Calculated properties

In4SbSe3 (I4/mmm) (-1% biaxial strain in the (001) plane) was studied in r2SCAN, where its unit cell dimension a equals 5.866 angstrom, its lattice constant c equals 11.87 angstrom, its density equals 6.648 g cm⁻³, its mean nearest-neighbour distance equals 2.931 angstrom, its distance from selenium to the closest atom in its first coordination shell equals 2.927 angstrom and its longest center-to-vertex distance in the Se coordination polyhedron equals 2.969 angstrom. Within PBEsol, a sheet of BiSbSeTe2 is found to have a unit cell dimension a of 4.217 angstrom, a mean nearest-neighbour distance of 2.962 angstrom and a thickness excluding van der Waals radii of 7.299 angstrom. Within r²SCAN+D3(BJ), Pt3S8Ti (P-3m1) is found to have a unit cell dimension a of 3.517 angstrom, a lattice constant c of 21.17 angstrom, a density of 6.511 g cm⁻³ and a mean nearest-neighbour distance of 2.396 angstrom. Within PBEsol, CoFeSi (P3m1) (-1% biaxial strain in the (11-20) plane) is found to have a unit cell dimension a of 3.879 angstrom, a lattice constant c of 4.765 angstrom, a density of 7.574 g cm⁻³, a mean nearest-neighbour distance of 2.343 angstrom, a distance from cobalt to the closest atom in its first coordination shell of 2.322 angstrom and a longest center-to-vertex distance in the Co coordination polyhedron of 2.844 angstrom. L10 CoPt (P4/mmm) (spins parallel) was studied in PBEsol, where its unit cell dimension a equals 2.656 angstrom, its lattice constant c equals 3.661 angstrom, its density equals 16.33 g cm⁻³ and its mean nearest-neighbour distance equals 2.623 angstrom. When CoPt (P4/mmm) is measured, a = 2.691, c = 3.684 Å (diffraction). When CoPt (phase not stated) is measured, the density is 15.74 g/cm³ (annealed, partially ordered). Within PBEsol, FeIrNiV (Pmmm) (-1% biaxial strain in the (001) plane) (remark: doubtful) is found to have a unit cell dimension a of 3.556 angstrom, a length of lattice vector b of 3.610 angstrom, a lattice constant c of 3.683 angstrom, a density of 12.56 g cm⁻³, a mean nearest-neighbour distance of 2.533 angstrom and a distance from vanadium to the closest atom in its first coordination shell of 2.533 angstrom. FeMnNi3 (Cmcm) (at 7.5 GPa) was studied in r2SCAN, where its unit cell dimension a equals 3.309 angstrom, its length of lattice vector b equals 18.34 angstrom, its lattice constant c equals 3.663 angstrom, its density equals 8.570 g cm⁻³, its mean nearest-neighbour distance equals 2.422 angstrom and its distance from manganese to the closest atom in its first coordination shell equals 2.468 angstrom. OPbTi3 (Pm-3m) was studied in r2SCAN, where its unit cell dimension a equals 4.254 angstrom, its density equals 7.914 g cm⁻³ and its mean nearest-neighbour distance equals 2.303 angstrom.